DFT results

[r²SCAN+rVV10] TiAu4 (I4/m), (110) surface, 13.7 Å film: work function = 5.04 eV
[MACE-MPA-0 (machine-learned potential)] YSc4N5 (C2/m), (100) face, slab thickness = 18.6 Å: surface energy = 2.55 J/m2
[DFT-PBE] Ga2BAs3 (P3m1), (11-20) face, slab thickness = 7.7 Å: electron affinity = 4.20 eV
[rVV10] MoCrS4 (P-6m2): lattice constant a = 3.154 Å, lattice constant c = 12.29 Å
[WC] NbSiC2 (P3m1): density of states within about 0.4 eV of the Fermi level = 0.353 states/eV per atom
[DFT-PBE] Y2LuScTa4O16 (C2) (remark: doubtful: it includes the strain energy of another functional's geometry): energy of mixing from YScTa2O8 and YLuTa2O8 in the C2 structure = 1.199 meV/atom
[r²SCAN+rVV10] SnPb2Si3Ge6 (P31m), substitutional Ga on the Pb site, 1-in-6 replacement: computed gap between filled and empty levels = 0.000 eV
[DFT-r2SCAN] Pd2IrNiSi8 (P2/m): volume = 15.0 Å³/atom
[DFT-HSE06] ordered WSe0.25Te1.75 (Cm), neutral Se-on-Te antisite defect (site 3 of 7), supercell size: 24 atoms (remark: doubtful: the step to a band edge, which was taken from another method's bands, may not hold here): computed widest gap near the Fermi level = 1.212 eV, computed gap between filled and empty levels = 1.212 eV
[RPBE] LiAg2 (P-3m1), (0001) surface, 20.5 Å film: work function = 3.81 eV
[vdW-DF-cx] orthorhombic germanium monosulfide (Pnma), 2D slab, 4 monolayers: ionization energy = 4.98 eV; vs experiment: GeS (orthorhombic layered, Pnma): ionisation energy = 5.74 eV (XPS)
[PBE+D4] alpha-quartz silica (P3121), substitutional Ga on the Si site, 1-in-9 replacement (remark: doubtful: it includes the strain energy of another functional's geometry): substitution energy = 5.43 eV
[DFT-PBE] ZrWN2 (P3), Hf substituting for Zr (3-fold site), 1 in 9: computed gap between filled and empty levels = 0.000 eV
[DFT-r2SCAN] CoAgCu2 (P-6m2), (11-20) face, slab thickness = 6.5 Å: work function = 4.36 eV
[r²SCAN+D3(BJ)] ordered SnS1.75Se0.25 (P1), substitutional Te on the S site (site 4 of 7), 1-in-14 replacement (remark: doubtful: it includes the strain energy of another functional's geometry): substitution energy = 0.95 eV
[DFT-r2SCAN] rutile-type chromium dioxide: density of states within about 0.4 eV of the Fermi level = 0.242 states/eV per atom, spin polarisation near the Fermi level = 99.99 %, largest spin moment on one atom = 2.266 μB
[DFT-PBEsol] ordered Sn0.5Si0.5O2 (I41/amd), (110) face, slab thickness = 4.6 Å: electron affinity = 6.21 eV
[DFT-PBEsol] 4H hexagonal silver, (0001) face, slab thickness = 11.7 Å: work function = 4.56 eV; vs experiment: Ag (phase not stated): work function = 4.3 eV (in vacuum)
[DFT-PBEsol] rock salt strontium oxide, (110) face, slab thickness = 7.2 Å: electron affinity = 1.25 eV; vs experiment: SrO (Fm-3m): electron affinity = 1 eV
[DFT-PBEsol] WMoNi4 (C2/m), (100) surface, 7.6 Å film: mean distance to the nearest neighbour = 2.502 Å, distance between the film's outermost nuclei = 6.232 Å, shortest distance between two atoms = 2.493 Å
[DFT-PBEsol] potassium yttrium tetrafluoride (R-3m), (11-20) face, slab thickness = 7.9 Å: electron affinity = 1.16 eV
[HSEsol] ordered Si0.5Ge0.5 (Cm), (010) face, 4.0 Å slab, dangling bonds saturated with H: electron affinity = 2.77 eV
[DFT-PBEsol] PdAuSn8 (C222), (010) face, slab thickness = 17.3 Å: surface energy = 0.48 J/m2
[PBEsol+D3(BJ)-ATM] ordered Zn0.25Hg0.75Te (P-43m): energy of mixing from HgTe and ZnTe in the F-43m structure = 7.733 meV/atom